Q: What does LAK give for AlBNP in Pmc21, #26?
A: The volume is 11.7 Å³ per atom.

Task: estimate the r2SCAN result for Cu3Ni2Zr in P6/mmm, #191.
Answer: density 8.447 g/cm³, mean distance to the nearest neighbour 2.453 Å, lattice constant a 4.736 Å, lattice constant c 4.040 Å and mean distance from the Cu site to its 8 nearest neighbours 2.404 Å

Task: estimate the HISS result for HfS6TiZr in P3m1, #156 (under uniaxial strain of +1.5% in the [11-20] direction, other dimensions fixed) (remark: doubtful: the cells may differ in a second way, such as a distortion that only some of them made, so their differences needn't come from the stated change).
Answer: computed band gap 1.58 eV

Q: What does PBEsol give for ClLaO2Pb in I4mm, #107?
A: The static dielectric constant is 18.4.

Task: estimate the PBEsol result for Cr3Si in Pm-3n, #223 ((001) biaxial strain, ε∥ = -3.6%, ε⊥ = 0).
Answer: lowest optical phonon at the zone centre (negative if imaginary) 237.4 cm⁻¹

Task: estimate the r2SCAN result for AlNi3 in Fm-3m, #225 (remark: without LO-TO splitting).
Answer: highest zone-center phonon 336 cm⁻¹

Task: estimate the PBEsol result for InN3Sc2 in Immm, #71.
Answer: bulk modulus 200 GPa

Task: estimate the LDA result for AuGeSc in F-43m, #216.
Answer: volume 19.3 Å³ per atom
In experiments on AuGeSc (P63mc), the volume is 18.34 Å³/atom (diffraction).

Task: estimate the SevenNet-0 (machine-learned potential) result for NiSr in P63/mmc, #194.
Answer: lowest optical phonon at the zone centre (negative if imaginary) 31.95 cm⁻¹

Task: estimate the PET-OMat-S (machine-learned potential) result for C2TiW in P-6, #174.
Answer: bulk modulus 258 GPa

Q: What does SG4 give for CaSnF6 in Fm-3m (at 4 GPa) (remark: without LO-TO splitting)?
A: The highest zone-center phonon is 652 cm⁻¹.

Q: What does r2SCAN give for Al2Ca3S6 in R3, #146 (remark: without LO-TO splitting)?
A: The highest zone-center phonon is 498 cm⁻¹.

Task: estimate the PBEsol+D3(BJ) result for AsS2 in C2/m, #12 (remark: without LO-TO splitting).
Answer: highest zone-center phonon 467 cm⁻¹

Q: What does PBEsol give for CsI2 in C2/m, #12?
A: The volume is 52.0 Å³ per atom.

Q: What does r2SCAN give for AuMg4Rh in P4/mmm, #123?
A: The density of states within about 0.2 eV of the Fermi level is 0.244 states/eV per atom.

Task: estimate the PBEsol result for Br3IRb4 in Cmmm, #65.
Answer: mean electronic relative permittivity 2.665 and long-wavelength refractive index (mean over directions) 1.632

Q: What does DD-RSH-CAM+SOC give for S2SeTe2Zn5 in Cm, #8?
A: The computed band gap is 2.33 eV.

Task: estimate the r2SCAN result for Pb2SrHf2O7 in I4/mmm.
Answer: formation energy -2.80 eV per atom

Q: What does r2SCAN give for Cs2F6NaZn in Fm-3m, #225 (at a pressure of 8 GPa)?
A: The volume is 14.4 Å³ per atom.

Q: What does HSE06 give for Ag4Cu4Bi3Sb in P-43m?
A: The density of states within about 0.4 eV of the Fermi level is 0.324 states/eV per atom, the highest zone-centre vibration of the computed cell is 165.4 cm⁻¹ and the energy of mixing from AgCuSb and AgCuBi in the F-43m structure is -0.278 meV/atom.

Task: estimate the PBEsol result for CsNO3 in R3m, #160.
Answer: shear modulus (Hill average) 4.76 GPa, Young's modulus (Hill average) 12.69 GPa, elastic constant C11 27.89 GPa, elastic constant C12 12.49 GPa and elastic constant C13 10.81 GPa

Q: What does WC give for Cd2SeTe5Zn4 in Cm, #8 (remark: doubtful: it includes the strain energy of another functional's geometry)?
A: The energy of mixing from Cd6Te5Se and Zn6Te5Se in the Cm structure is 10.49 meV/atom.

Task: estimate the PBEsol result for Mo2RhV3 in P4/mmm, #123.
Answer: resistivity times mean free path, ρλ (in the basal plane) 10.36 10⁻¹⁶ Ω m², resistivity times mean free path, ρλ (along c) 15.12 10⁻¹⁶ Ω m², Poisson's ratio (Hill average) 0.368, longitudinal speed of sound in a polycrystal 6.131 km/s, transverse speed of sound in a polycrystal 2.802 km/s and elastic Debye temperature 391.9 K

Q: What does LDA give for O3Sr in Aea2, #41 (at a pressure of 15 GPa)?
A: The mean electronic relative permittivity is 3.366 and the long-wavelength refractive index (mean over directions) is 1.835.